{"compound": "NiAs-type ZrTe(11-20) surface", "system": "5.5 Å film", "method": "PBEsol", "density of states within about 0.4 eV of the Fermi level [states/eV per atom]": 0.709}
{"compound": "epsilon-HfH2(100) surface", "system": "5.2 Å film", "method": "LDA (VWN)", "remark": "doubtful: it includes the strain energy of another functional's geometry", "surface energy [J/m²]": 2.22}
{"compound": "HAl5O8", "space_group": "P63mc, hexagonal", "system": "neutral O vacancy defect (site 3 of 4), 28-atom cell, from the pure elements", "method": "MACE-MPA-0+D3(BJ) (machine-learned potential)", "formation energy [eV]": 7.92}
{"compound": "Zn2MgO3", "space_group": "I-4m2, tetragonal", "system": "neutral O vacancy defect (next to 4 Zn), under -2.4% of biaxial strain in the (001) plane, 30-atom cell, from the pure elements", "method": "PBEsol", "formation energy [eV]": 3.69}
{"compound": "In2AlSc3N6", "space_group": "C2/m, monoclinic", "method": "PBE", "remark": "doubtful", "mean electron effective mass [electron masses]": 0.29}
{"compound": "GePb2SiC3Sn", "space_group": "Pmm2", "method": "LDA", "energy of mixing from GeSi3C3Sn and GePb3C3Sn in the Pmm2 structure [meV/atom]": 56.50}
{"compound": "AlGaIn2O6", "space_group": "R3, rhombohedral", "method": "SevenNet-l3i5 (machine-learned potential)", "volume [Å³ per atom]": 11.0}
{"compound": "zincblende CuBr", "observed": "band gap 3.1 eV (zincblende, low-temperature data where available)", "method": "PBEsol", "computed band gap [eV]": 0.41}
{"compound": "NbYSe4", "space_group": "P2/m, monoclinic", "method": "r2SCAN", "density of states within about 0.2 eV of the Fermi level [states/eV per atom]": 0.150}
{"compound": "SiGe3O8", "space_group": "P-4m2, tetragonal", "method": "PBEsol", "volume [Å³ per atom]": 19.8}
{"compound": "B11 ZrAg", "space_group": "P4/nmm", "method": "PBEsol", "formation energy [eV per atom]": -0.16}
{"compound": "Bi3SbSeTe5", "space_group": "Cm, monoclinic", "method": "PET-MAD-S 1.6 (machine-learned potential)", "formation energy [eV per atom]": -0.27}
{"compound": "MoSSe", "space_group": "P-6m2, hexagonal", "system": "Bi at the Mo position (next to 6 Se), 1 in 8", "method": "TPSS", "remark": "doubtful: it includes the strain energy of another functional's geometry", "substitution energy [eV]": 5.59}
{"compound": "MoTiS2Te2", "space_group": "P3m1, trigonal", "method": "LDA", "density of states within about 0.4 eV of the Fermi level [states/eV per atom]": 0.446}
{"compound": "TlLi3Te3", "space_group": "Pm-3m, cubic", "system": "Pb at the Tl position, 1 in 8", "method": "MACE-MPA-0 (machine-learned potential)", "substitution energy [eV]": -0.12}
{"compound": "MoWS3Se", "space_group": "Cm, monoclinic", "method": "r2SCAN+D3(BJ)", "formation energy [eV per atom]": -0.94}
{"compound": "corundum-type In2O3", "space_group": "R-3c", "system": "(0001) surface, 12.1 Å film", "observed": "In2O3 (Ia-3): ionisation energy 8.15 eV", "method": "LAK", "ionization potential [eV]": 6.46}
{"compound": "Al9NbTaTi", "space_group": "Fmm2, orthorhombic", "system": "Cd at the Al position (next to 8 Al, 1 Nb, 1 Ta and 2 Ti), 1 in 27", "method": "PET-OMat-S (machine-learned potential)", "substitution energy [eV]": 1.22}
{"compound": "cubic ZnS(110) surface", "system": "7.7 Å film", "observed": "ionisation energy 7.5 eV ((110) face, photoemission)", "method": "PBE", "ionization potential [eV]": 6.10}
{"compound": "ZnMg4CdSe6", "space_group": "P3m1, trigonal", "method": "LDA", "bulk modulus [GPa]": 54}
{"compound": "Sn6CuAu5", "space_group": "P-3m1, trigonal", "method": "PBE", "density of states within about 0.4 eV of the Fermi level [states/eV per atom]": 0.335}
{"compound": "TaK2RbO8", "space_group": "I-4, tetragonal", "method": "MACE-MPA-0 (machine-learned potential)", "bulk modulus [GPa]": 32}
{"compound": "VO2", "system": "(100)-cut slab, about 11 Å thick, with S for the outermost O", "method": "LDA", "density of states within about 0.2 eV of the Fermi level [states/eV per atom]": 0.711, "spin polarisation near the Fermi level [%]": 8.04, "largest spin moment on one atom [μB]": 0.853}
{"compound": "Ni6CoMn", "space_group": "P4/mmm, tetragonal", "system": "neutral Co vacancy defect, 32-atom cell", "method": "PBEsol", "density of states within about 0.4 eV of the Fermi level [states/eV per atom]": 1.169, "spin polarisation near the Fermi level [%]": -40.59, "net spin moment of the cell [μB]": 33.67, "largest spin moment on one atom [μB]": 3.116}